Calculated properties

With RPBE, we obtain for the Va$_{Zn}^{0}$ defect in ZnMg (space group P6$_{3}$/mmc, hexagonal) (36-atom cell) a density of electronic states g(E) within roughly 0.4 eV on either side of the Fermi level of 0.290 states/eV per atom.
With DFT (LDA), we obtain for the Va$_{Ta}^{0}$ defect (site 3 of 3) in Nb$_{2}$Ta$_{3}$TiC$_{3}$ (space group Cm, monoclinic) (27-atom cell) a density of electronic states g(E) within roughly 0.4 eV on either side of the Fermi level of 0.581 states/eV per atom.
Calculations on Pt with DFT (PBE) yield a density of electronic states g(E) within roughly 0.4 eV on either side of the Fermi level of 1.486 states/eV per atom.
Calculations on Zn4Se3S (space group Pm-3m) with DFT (PBEsol) yield a density of electronic states g(E) within roughly 0.4 eV on either side of the Fermi level of 0.318 states/eV per atom and a frequency of the highest optical mode at Γ in the computed cell of 191.8 cm-1.
With DFT (r2SCAN), we obtain for Fe substituting for Co in CoPtSi2 (space group Pmc21) (1 in 8) a density of electronic states g(E) within roughly 0.4 eV on either side of the Fermi level of 0.238 states/eV per atom.
Experimentally, AlFe2B2 (Cmmm) has an ordered moment of 1.4 μB (orthorhombic AlFe2B2 type, for Fe, neutron powder diffraction). Calculations on AlFe$_{2}$B$_{2}$ MAB phase with rSCAN yield a density of electronic states g(E) within roughly 0.4 eV on either side of the Fermi level of 0.211 states/eV per atom, a spin polarization ratio near the Fermi energy of 15.56 % and a largest local magnetic moment (spin contribution) of 1.596 Bohr magnetons.
Calculations on the Ti$_{Hf}^{0}$ defect (next to 3 C and 3 N) in Ti$_{3}$Hf$_{2}$CN$_{4}$ (space group R3m, rhombohedral) (40-atom cell) with SCAN yield a density of electronic states g(E) within roughly 0.4 eV on either side of the Fermi level of 0.353 states/eV per atom.
Calculations on the O$_{i}^{0}$ defect in tetragonal WSi$_{2}$ (space group I4/mmm, tetragonal) (under -2.4% of biaxial strain in the (001) plane, 27-atom cell) with revPBE yield a density of electronic states g(E) within roughly 0.4 eV on either side of the Fermi level of 0.203 states/eV per atom.
Calculations on the P$_{Te}$ defect in TiSeTe (space group P$\bar{6}$m2, hexagonal) (1 in 8) with optB88-vdW yield a density of electronic states g(E) within roughly 0.4 eV on either side of the Fermi level of 0.676 states/eV per atom.
With optB88-vdW, we obtain for W$_{3}$VTi$_{6}$Si$_{6}$ (space group P312, trigonal) (remark: doubtful: the average over energy may be far from the value at the Fermi level itself, and can even change the other way) a density of electronic states g(E) within roughly 0.4 eV on either side of the Fermi level of 0.706 states/eV per atom.
Calculations on Nb$_{2}$CN (space group P$\bar{3}$m1, trigonal) with DFT (PBEsol) yield a density of electronic states g(E) within roughly 0.4 eV on either side of the Fermi level of 0.405 states/eV per atom.
Calculations on the Ge$_{Sb}$ defect in AlGaPSb (space group R3m, rhombohedral) (25% Ge) with DFT (PBE) yield a density of electronic states g(E) within roughly 0.4 eV on either side of the Fermi level of 0.145 states/eV per atom.